Compound, Space group, System, Method, Remark, Result, expt.
orthorhombic PdPtFeMn, Cmmm, in the MnFePtNi lattice, DFT-PBEsol, -, net spin moment 1.49 μB/atom, -
trigonal Zn2SSe, P3m1, "ε_biax = +3% in the (0001) plane, all other strains zero", revPBE+D3, -, strain energy 17.35 meV per atom; average in-plane stress (tensile positive) 4.495 GPa, -
CuPt-ordered AlGaAs2, -, under uniaxial strain of -3% in the [0001] direction, DFT-PBEsol, -, unit cell dimension a 4.049 Å; c 19.11 Å; calculated density 4.527 g/cm³; average nearest-neighbor distance ⟨dNN⟩ 2.429 Å; minimum first-shell distance around Al 2.424 Å; longest Al–neighbour distance in the first coordination sphere 2.452 Å, -
zinc-blende SiGe, F-43m, +1.2% biaxial strain in the (110) plane, DFT-PBEsol, -, calculated density 3.867 g/cm³; average nearest-neighbor distance ⟨dNN⟩ 2.406 Å; minimum first-shell distance around Si 2.406 Å; longest Si–neighbour distance in the first coordination sphere 2.420 Å; strain along the (110) plane normal -0.531 %, -
cubic Cr2TlKF6, Fm-3m, "biaxial ε∥ = +3%, (001) plane", DFT-PBEsol, -, calculated density 5.186 g/cm³; average nearest-neighbor distance ⟨dNN⟩ 2.249 Å; minimum first-shell distance around K 2.942 Å; longest K–neighbour distance in the first coordination sphere 3.023 Å; strain along the (001) plane normal -2.355 %, -
WO3, Pm-3m, -0.8% biaxial strain in the (111) plane, PET-OMAD-S (machine-learned potential), -, strain energy 1.616 meV per atom; average in-plane stress (tensile positive) -2.341 GPa, -
trigonal AlIn2Sb2As, P3m1, "biaxial ε∥ = +2.4%, (0001) plane", DFT-PBEsol, -, strain energy 10.18 meV per atom; average in-plane stress (tensile positive) 2.341 GPa, -
hexagonal ReMoSe4, P-6m2, -, DFT-PBEsol, -, electronic density of states near the Fermi level (within about 0.2 eV) 0.542 states/eV per atom, -
Cd3SiGe2N6, C2/m, -, DFT-r2SCAN, -, V/N 10.7 A^3/atom, -
tetragonal HfGeO4 (hafnium germanate), P-4m2, -, DFT-PBE, doubtful, mh* (harmonic average over directions) 1.698 m_0, -
oldhamite (calcium monosulfide), -, pressurized to 1 GPa, GW (G0W0@LDA), -, computed E_gap 4.17 eV, CaS (Fm-3m) at ambient pressure: band gap = 4.4 eV
CrO3, Ama2, "+3% uniaxial strain along [100], other dimensions held", DFT (LDA), doubtful, mh* (harmonic average over directions) 2.145 m_0, -
cubic GeI4 (tetraiodogermane), P-43m, in the SnI4 lattice, DFT-HSE06, -, computed Eg^dir 2.094 eV, -
trigonal Ga4Te2SeS, P3m1, -, PBE+D3(BJ), -, unit cell dimension a 3.901 Å; c 16.03 Å; calculated density 5.072 g/cm³; average nearest-neighbor distance ⟨dNN⟩ 2.495 Å, -
matlockite (PbFCl), P4/nmm, -3% biaxial strain in the (001) plane, DFT (LDA), -, computed Eg^dir 3.183 eV, "unstrained PbFCl (P4/nmm): band gap = 5.2 eV (single crystal, reflection spectroscopy)"
orthorhombic Sn4Pd, Ccce, -, PBE+rVV10L, doubtful, electronic density of states near the Fermi level (within about 0.2 eV) 0.420 states/eV per atom, -
Ag3Zn3CdSn, Pmm2, -, SevenNet-0 (machine-learned potential), -, E_form -0.01 eV atom⁻¹, -
rock-salt indium mononitride, -, -, DFT-r2SCAN, -, E_form 0.07 eV atom⁻¹, InN (P63mc): formation enthalpy = -4.8 kcal/mol (298 K)
rhombohedral Mn2SSe, R-3m, "biaxial ε∥ = +4.5%, (0001) plane", SevenNet-0 (machine-learned potential), -, strain energy 28.68 meV per atom; average in-plane stress (tensile positive) 5.374 GPa, -
orthorhombic NbTiZr2N4, Pmmm, -, DFT-PBEsol, -, electronic density of states near the Fermi level (within about 0.2 eV) 0.393 states/eV per atom, -
ZnHgBr4, -, sheet, SCAN, -, electron effective mass 0.45 m_0, -
LiAlIr4O8, F-43m, -, DFT (LDA), doubtful, mh* (harmonic average over directions) 3.235 m_0, -
orthorhombic AuCoC2, Amm2, -, DFT-PBE, -, net spin moment 0.40 μB/atom, -
cubic AgF (silver monofluoride), Pm-3m, "biaxial ε∥ = +2%, (001) plane", DFT-PBE, -, strain energy 2.998 meV per atom; average in-plane stress (tensile positive) 1.954 GPa, -